First-principles data

ordered Sc0.5Ga0.5N [No. 156] | PET-OMAD-S (machine-learned potential) (remark: without LO-TO splitting) | highest Γ-point phonon frequency 624 cm⁻¹
zinc-blende cuprous chloride, -0.75% biaxial strain in the (110) plane | PBE+D3(BJ) | atomic volume 19.1 Å3/atom; vs measured: unstrained CuCl (F-43m): volume 19.90 Å³/atom (diffraction)
Al3PAs2 [No. 44] | GGA-PBE | atomic volume 22.6 Å3/atom
LaLuO3 [Pnma], -1.5% uniaxial strain along [010] | SevenNet-l3i5 (machine-learned potential) | E_strained − E_unstrained 1.643 meV per atom | uniaxial stress σ (positive in tension) -2.414 GPa